Computed values

MnAlSn (space group P4/nmm, No. 129) by PET-OMat-S (machine-learned potential) -> min. optical phonon freq. at Γ (imag. as negative) 89.98 cm⁻¹
K2TiBr4I2 (space group C2/m, No. 12) by DFT-PBEsol (remark: without LO-TO splitting) -> ω_max(Γ) 257 cm⁻¹
Sc4IrNi2Zn (space group R-3m, No. 166), -0.5% strain applied along the [1-100] axis by DFT-PBEsol -> N(E) within ~0.2 eV of E_F 0.620 states/eV per atom, strain energy per atom 0.204 meV atom⁻¹, σ (uniaxial, tension positive) -0.703 GPa
MgPd2Ag (space group Fm-3m) by hybrid DFT (HSE06) -> E_f -0.56 eV atom⁻¹
Ta3ReS6Se2 (space group Imm2, No. 44), (010) plane strained biaxially by +3% by r²SCAN+D3(BJ) -> distance from Ta to its farthest first-shell neighbor 2.594 Å, lattice strain Δd/d_0 of the (010) planes -1.587 %
Pd5AuSb3 (space group P63/mcm), at 2.5 GPa by DFT-PBEsol -> N(E) within ~0.4 eV of E_F 0.393 states/eV per atom
NpGa3 (space group P4/mmm, No. 123), +1.5% strain applied along the [110] axis by PET-OMat-S (machine-learned potential) (remark: not the ground state) -> strain energy per atom 1.472 meV atom⁻¹, σ (uniaxial, tension positive) 1.593 GPa
MnCo2Ni (space group P4/mmm, No. 123) by MS1 -> N(E) within ~0.2 eV of E_F 0.534 states/eV per atom, Fermi velocity averaged over the Fermi surface 4.500 10⁵ m/s, near-E_F spin polarization -37.95 %, maximum local spin moment 3.607 Bohr magnetons
Y2Au2In (space group P4/mbm, No. 127) by DFT (r2SCAN) -> E_f -0.93 eV atom⁻¹
AgC5N6H3 (space group P21/c) by DFT-PBEsol -> min. optical phonon freq. at Γ (imag. as negative) 22.38 cm⁻¹, ε_∞ (isotropic average) 4.008, n_avg (long-wavelength limit, mean over directions) 2.002
Au8In2SnPbSb4 (space group Cmmm, No. 65), under +4.5% shear between [100] and [010] by DFT (r2SCAN) -> N(E) within ~0.4 eV of E_F 0.411 states/eV per atom, strain energy per atom 0.278 meV atom⁻¹, tangential stress 0.091 GPa
TiHf2S2Se4 (space group P3m1, No. 156), P = 0.5 GPa by rVV10 -> mean atomic volume 23.4 Å3/atom
CaB2O4 (space group Cccm, No. 66) by DFT-PBEsol -> elastic-constant Debye temperature T_D 750.7 K
Sn5S3Se2 (space group Immm, No. 71) by PET-MAD-S 1.6 (machine-learned potential) -> min. optical phonon freq. at Γ (imag. as negative) -112.0 cm⁻¹
Sc3CoZn2 (space group P4/mmm, No. 123) by DFT (LDA) -> net magnetization 0.00 μB per atom
Zr2VTe4 (space group P-1, No. 2) by PET-OMat-S (machine-learned potential) -> bulk modulus B_0 57 GPa
La4Co3Zn (space group Pmm2, No. 25) by PBEsol+DMFT -> maximum long-time d-shell magnetic moment in the paramagnetic phase 0.532 Bohr magnetons, largest instantaneous d-shell magnetic moment 1.541 Bohr magnetons, m*/m_band 1.422
LiSc2RuO6 (space group C2/m, No. 12) by SevenNet-l3i5 (machine-learned potential) -> mean atomic volume 11.6 Å3/atom
AgC2N3 (space group Pnma, No. 62) by hybrid DFT (HSE06) -> calculated direct band gap 5.047 eV
C22H14 (space group P-1, No. 2), P = 0.5 GPa by HSE06+D3 -> lattice parameter b 7.648 Å, c lattice constant 14.32 Å, ρ_calc 1.427 g/cm³, average nearest-neighbor distance ⟨d_NN⟩ 1.151 Å, minimum distance from C to its nearest neighbors 1.082 Å, distance from C to its farthest first-shell neighbor 1.447 Å [measured: C22H14 (P-1): a = 7.597, b = 8.999, c = 11.034 Å (single crystal, 200 K, single-crystal X-ray diffraction, on the paper's own axes)]
Eu4PdCuZn2 (space group P-6m2, No. 187) by rVV10 (remark: without LO-TO splitting) -> ω_max(Γ) 204 cm⁻¹
Sc5AgS8 (space group F-43m, No. 216), (111) plane strained biaxially by +1% by hybrid DFT (HSE06) -> length of lattice vector a 10.78 Å, ρ_calc 3.127 g/cm³, average nearest-neighbor distance ⟨d_NN⟩ 2.510 Å, minimum distance from Sc to its nearest neighbors 2.467 Å, distance from Sc to its farthest first-shell neighbor 2.682 Å, lattice strain Δd/d_0 of the (111) planes -0.944 %
CsRb2ReO4 (space group P-42c, No. 112) by DFT-PBEsol (remark: doubtful) -> reciprocal of the direction-averaged inverse hole effective mass 3.437 m_0
CuAu-ordered CuInS2, (001) plane strained biaxially by +0.8% by DFT-PBEsol -> strain energy per atom 0.506 meV atom⁻¹, average of the two in-plane principal stresses (tension taken as positive) 0.593 GPa
TiNbAl6 (space group Cmmm) by PET-OMAD-S (machine-learned potential) -> E_f -0.41 eV atom⁻¹
ThFe2Si2 (space group I4/mmm, No. 139), -1.2% strain applied along the [100] axis by DFT (r2SCAN) (remark: without LO-TO splitting) -> ω_max(Γ) 430 cm⁻¹
ZrPtGe (space group Pnma) by DFT (r2SCAN) -> distance from Ge to its farthest first-shell neighbor 2.897 Å
Hf4FeCu3 (space group Pmmm, No. 47), (001) plane strained biaxially by +0.8% by PET-OMat-S (machine-learned potential) -> strain energy per atom 1.306 meV atom⁻¹, average of the two in-plane principal stresses (tension taken as positive) 1.562 GPa
CFN (space group I4mm, No. 107), P = 4 GPa by rVV10 (remark: without LO-TO splitting) -> ω_max(Γ) 2288 cm⁻¹
α-Zn3P2 (space group P42/nmc, No. 137), P = 15 GPa by hybrid DFT (HSE06) -> calculated direct band gap 1.087 eV [measured: Zn3P2 (P42/nmc) at ambient pressure: band gap = 1.5 eV (300 K, direct)]
Au2ClF3 (space group C2, No. 5), C2-type order, 38% pairs of dissimilar atoms by rVV10 -> energy difference ΔE with respect to the C2 arrangement having 50% dissimilar-atom pairs 4.791 meV atom⁻¹
InBiO4 (space group Cmcm, No. 63) by hybrid DFT (HSE06) -> ρ_calc 6.973 g/cm³, average nearest-neighbor distance ⟨d_NN⟩ 2.002 Å, length of lattice vector a 5.887 Å, lattice parameter b 9.255 Å, c lattice constant 6.779 Å, mean distance d_avg of the 4 nearest atoms from the Bi site 1.990 Å